formula	space group	system	method	remark	result	observed
rhombohedral PuAl3	R-3m	+1.2% axial strain in the [11-20] direction	GGA-PBEsol	not the ground state	mean atomic volume 18.8 Å³/atom	-
orthorhombic trinickel aluminide	Cmmm	-	GGA-PBEsol	-	mean atomic volume 11.0 Å³/atom	-
monoclinic VNi2Se6	C2/m	-	HSE	-	calculated band gap 0.00 eV	-
Ta2Co3Ag2	R3m	-	GGA-PBEsol	-	magnetic moment 0.40 μB per atom	-
Cu2Al2GeO6	C2/m	-	r²SCAN	doubtful: it includes the strain energy of another functional's geometry	formation energy -2.12 eV atom⁻¹	-
orthorhombic Pb2GeTe3	Immm	-	MS2	doubtful: it includes the strain energy of another functional's geometry	formation energy -0.24 eV atom⁻¹	-
orthorhombic magnesium metagermanate	Pbca	-	GGA-PBEsol	-	electron effective mass 0.36 m_e	-
monoclinic Fe2Au6Li	C2/m	-	GGA-PBEsol	-	formation energy 0.00 eV atom⁻¹	-
tetragonal YFe2Ge2	I4/mmm	-	LDA (VWN)	-	density of states N(E) averaged over approximately EF ± 0.2 eV 1.026 states/eV per atom; spin polarisation in the vicinity of the Fermi level -35.12 %; highest spin magnetic moment among all atomic sites 0.363 μ_B	-
tetragonal Ti3Mo2Ru5	P4/mmm	-	OFR2	doubtful: it includes the strain energy of another functional's geometry	formation energy -0.36 eV atom⁻¹	-
trigonal ordered InTe0.5Se0.5	P3m1	-	SevenNet-0+D3(BJ) (machine-learned potential)	-	formation energy -0.37 eV atom⁻¹	-
tetragonal Ba2Cd2AsSbF2	P4mm	-	GGA-PBEsol	-	C33 53.77 GPa; C44 28.31 GPa; Voigt-Reuss-Hill Poisson ratio ν_VRH 0.271; longitudinal sound velocity vl (polycrystalline) 3.555 km s⁻¹; transverse acoustic velocity vT in polycrystalline form 1.994 km s⁻¹; Debye temperature from elastic constants 229.8 K	-
tetragonal silicon(IV) oxide	I41/amd	-	optB88-vdW	-	harmonic average of the effective mass of holes over crystal directions 2.505 m_e	-
tetragonal KInSe2	I-42d	-	vdW-DF3-opt1	doubtful: it relaxed to a cell whose proportions differ from the given one's by over 8%	harmonic average of the effective mass of holes over crystal directions 0.484 m_e	-
rhombohedral Lu2CCl2	R-3m	under an applied pressure of 1 GPa	HSE06+D3	-	calculated band gap 1.73 eV	-
monoclinic PtTa2Te5Se	Cm	-	HSE	-	calculated band gap 0.00 eV	-
tetragonal Mn2Zr2CGe2	I4/mmm	-	MS0	-	magnetic moment 0.79 μB per atom	-
orthorhombic AgFeSnSe4	Imma	+2% isotropic strain within the (001) plane	HSEsol	-	magnetic moment 0.14 μB per atom	-
AlSiO3	P-31m	+1.5% biaxial strain in the (0001) plane	GLLB-SC	doubtful: the result may have an error that comes from the set-up or the analysis	calculated band gap 8.12 eV	-
orthorhombic plumbic oxide	Pnma	-	BEEF-vdW	doubtful: the average over energy may be far from the value at the Fermi level itself, and can even change the other way	density of states N(E) averaged over approximately EF ± 0.4 eV 0.585 states/eV per atom	-
1T'-molybdenum(IV) telluride	-	under an applied pressure of 2 GPa	rev-vdW-DF2	-	mean atomic volume 24.4 Å³/atom	MoTe2 (P63/mmc) at ambient pressure: volume 24.96 Å³/atom (diffraction)
hexagonal trinickel nitride	P6322	+1% axial strain in the [1-100] direction	optB88-vdW	-	density of states N(E) averaged over approximately EF ± 0.2 eV 0.604 states/eV per atom	-
tetragonal RhCo2Ir2Al5	P4/mmm	-	HSE	-	density of states N(E) averaged over approximately EF ± 0.2 eV 0.167 states/eV per atom; spin polarisation in the vicinity of the Fermi level 3.73 %; highest spin magnetic moment among all atomic sites 1.278 μ_B	-
B2 InLa	-	-	r²SCAN	-	C44 40.20 GPa; Voigt-Reuss-Hill Poisson ratio ν_VRH 0.312; longitudinal sound velocity vl (polycrystalline) 3.457 km s⁻¹; transverse acoustic velocity vT in polycrystalline form 1.808 km s⁻¹; Debye temperature from elastic constants 191.8 K	-